Calculated properties

With DFT-PBEsol, we obtain for a neutral B vacancy (VB) in Na₂B₂Se₇ (P1̄) (44-atom supercell) a net spin moment of the cell of 1 μB and a largest spin moment on one atom of 0.284 μB.
With r2SCAN+SOC, we obtain for a (101)-oriented surface of Pt₃Ag₂ (I4/mmm) (8.3 Å slab) (remark: doubtful: it includes the strain energy of another functional's geometry) a surface energy of 1.5 J/m².
Calculations on neutral interstitial H (Hᵢ) in CsHSe (P1̄) (36-atom supercell) with DFT-PBEsol yield a calculated widest gap near the Fermi level of 1.842 eV and a calculated gap between filled and empty levels of 0.643 eV.
Calculations on a neutral As vacancy (VAs) in ordered MnP₀.₅As₀.₅ (Pmn2₁) (32-atom cell, μi = μi(pure element)) with MACE-MPA-0 (machine-learned potential) yield a formation energy of 2.2 eV.
With DFT-PBEsol, we obtain for a (112̄0)-oriented surface of Pt₂PdNi₄ (R3m) (5.3 Å slab) a work function of 5.0 eV.
With BEEF-vdW, we obtain for Li substituting for Mg (LiMg) (site 3 of 3) in Mg₂Pt₃Al (Cmmm) (1 out of 12) a density of states within about 0.4 eV of the Fermi level of 0.257 states/eV per atom.
Calculations on a (010)-oriented surface of FeCoSi (Pnma) (5.6 Å slab) with DFT-r2SCAN yield a calculated band gap of 0.0 eV.
With DFT-HSE06, we obtain for vanadium substituting for W (site 2 of 2) in TaW₃Mo₄ (Pmmm) (1 out of 12) a density of states within about 0.4 eV of the Fermi level of 0.371 states/eV per atom.
With DFT-HSE06, we obtain for Ru substituting for Ir (RuIr) in BaIr₂Ga₉ (P6/mmm) (1 out of 4) (remark: doubtful: it includes the strain energy of another functional's geometry) a substitution energy of 0.3 eV.
Calculations on a neutral As vacancy (VAs) (next to 3 Ni) in Sr₂NiCuAs₂ (P6̄m2) (24-atom supercell) with DFT-HSE06 (remark: doubtful) yield a density of states within about 0.4 eV of the Fermi level of 0.262 states/eV per atom.
With DFT-r2SCAN, we obtain for CsRbAgP (Ama2) a bulk modulus of 21 GPa.
With vdW-DF2, we obtain for Ga substituting for Pt (GaPt) in Sr₂TiPtO₆ (I4/m) (1 out of 4) (remark: doubtful: it includes the strain energy of another functional's geometry) a substitution energy of -2.8 eV.
Calculations on a neutral Ir vacancy (VIr) (next to 12 Ir) in Ir₂Rh (P4/mmm) (54-atom supercell) with DFT-PBEsol yield a density of states within about 0.4 eV of the Fermi level of 1.075 states/eV per atom.
With DFT-PBEsol, we obtain for BaCu₃O₄ (Cmmm) a lattice constant a of 5.469 Å, a lattice constant b of 10.94 Å and a lattice constant c of 3.932 Å. When it is measured, a = 5.5, b = 10.98, c = 3.92 Å (diffraction, on the paper's own axes).
Calculations on a (112̄0)-oriented surface of Pt₄Cu₃Al₃ (P3m1) (8.3 Å slab) with r2SCAN+SOC (remark: doubtful: it includes the strain energy of another functional's geometry) yield a surface energy of 1.5 J/m².
Calculations on delta1-MoN with HSE12s yield a density of states within about 0.4 eV of the Fermi level of 0.449 states/eV per atom.
With DFT-PBEsol, we obtain for a (101)-oriented surface of Y₅Cu₄Al (P4/mmm) (10.1 Å slab) a surface energy of 1.5 J/m².
Calculations on a (010)-oriented surface of Nb₂Te₃ (P2₁/m) (3.6 Å slab) with HSE12s yield a calculated smallest direct gap of 0.430 eV.
Calculations on Cu substituting for Co (CuCo) (next to 5 Co, 2 Nb and 6 Ti) in Ti₅NbCo₆ (C2/m) (1 out of 12) with DFT-PBEsol (remark: doubtful: it relaxed to a cell whose proportions differ from the given one's by over 8%) yield a density of states within about 0.4 eV of the Fermi level of 0.946 states/eV per atom.
Calculations on the (11-20) surface of CuHfNS (R-3m) (3.6 Å film) with DFT-HSE06 yield a surface energy of 1.1 J/m².
Calculations on ordered Sn₀.₃₇₅Ge₀.₃₇₅Si₀.₂₅ (Pm) with r2SCAN+SOC yield a density of states within about 0.4 eV of the Fermi level of 0.043 states/eV per atom.
With r2SCAN+rVV10, we obtain for a (100)-oriented surface of La₂FeAlO₆ (I4/m) (10.8 Å slab) (remark: not the ground state) a net magnetic moment of 0.5 μB per atom.
Calculations on neutral O at an interstitial site (Oᵢ) in TiMo₆Al (C2/m) (24-atom supercell) with DFT-HSE06 yield a density of states within about 0.4 eV of the Fermi level of 0.496 states/eV per atom.
Calculations on ordered CdS₀.₂₅Te₀.₇₅ (Amm2) with r2SCANh yield a calculated widest gap near the Fermi level of 1.147 eV and a calculated gap between filled and empty levels of 1.147 eV.
With DFT-r2SCAN, we obtain for P substituting for N (site 3 of 3) in Nb2W5C2N5 (P-6m2) (6.67% P) a lattice constant a of 2.929 Å, a lattice constant c of 20.10 Å, a mean distance from the doped site to its 6 nearest neighbours of 2.337 Å and a change in volume per atom of 2.032 %.
Calculations on neutral antisite Y on the Sc sublattice (YSc) (site 1 of 3) in YSc₃Cu₄ (P4/mmm) (32-atom cell, μi = μi(pure element)) with r2SCAN+SOC yield a formation energy of 0.3 eV.
With DFT-HSE06, we obtain for Cd substituting for Pd (CdPd) (site 2 of 5) in MnPd₁₄Ga (P4/mmm) (1 out of 28) (remark: doubtful) a net spin moment of the cell of 15.07 μB.
With HSEsol, we obtain for a (110)-oriented surface of Y₃Au₂Zn (P4/mmm) (10.1 Å slab) a density of states within about 0.2 eV of the Fermi level of 0.625 states/eV per atom.
Calculations on P substituting for N (PN) (next to 6 Sc) in ZrSc₃N₄ (Pm3̄m) (1 out of 16) with DFT (LDA) (remark: doubtful: it includes the strain energy of another functional's geometry) yield a substitution energy of 4.1 eV.
With DFT-r2SCAN, we obtain for the (11-20) surface of Li6NCl3 (P-3m1) (7.2 Å film) an ionization potential of 3.5 eV.
With r2SCAN+rVV10, we obtain for neutral C at an interstitial site (Cᵢ) in YNi₃AlB (P6/mmm) (36-atom supercell) a density of states within about 0.4 eV of the Fermi level of 0.522 states/eV per atom.
Calculations on a neutral Mo vacancy (VMo) (site 1 of 3) in ordered W₀.₅Mo₀.₅ (Amm2) (36-atom supercell) with DFT-PBEsol (remark: doubtful) yield a density of states within about 0.4 eV of the Fermi level of 0.551 states/eV per atom.